Simulation summary

crystal & symmetry & system & theory & remark & result & expt. \\
\hline
MgF2 & No. 74 & C2/m before relaxation & DFT (PBE) & - & cell volume per atom 18.6 Å³ per atom & MgF2 (P42/mnm): volume 10.88 Å³/atom (diffraction) \\
TlCs4F5 & No. 12 & - & DFT (PBE) & - & ⟨d_NN⟩ (Tl site, 6-fold coordination) 2.912 Å & - \\
MoReS4 & - & sheet, -3% biaxial strain in its plane & DFT (PBE) & - & density of states N(E) averaged over approximately E_F ± 0.2 eV 0.441 states/eV per atom; elastic strain energy 18.61 meV/atom; mean in-plane stress (σ_xx + σ_yy)/2 (negative in compression) -3.959 N/m & - \\
LuYSi2O7 & No. 12 & (100) biaxial strain, ε = -1.5% & r2SCAN meta-GGA & - & cell volume per atom 12.6 Å³ per atom & - \\
Zn4CdTe5 & No. 119 & uniaxial [001] strain of +1% & DFT-LDA & - & CBM effective mass 0.08 m0 & - \\
ZnMg2O3 & No. 187 & under biaxial strain of +1% in the (0001) plane, other dimensions fixed & DFT (PBE) & - & harmonic mean of the directional hole effective masses 1.762 m0; elastic strain energy 1.858 meV/atom; mean in-plane stress (negative in compression) 2.826 GPa & - \\
Ni5CoFe2 & No. 123 & - & PW91 & - & density of states N(E) averaged over approximately E_F ± 0.2 eV 0.545 states/eV per atom; spin polarization near the Fermi level -48.26 %; largest atomic spin magnetic moment 2.966 Bohr magnetons & - \\
Cd2B2O5 & No. 2 & - & DFT (PBE) & doubtful & harmonic mean of the directional hole effective masses 4.109 m0 & - \\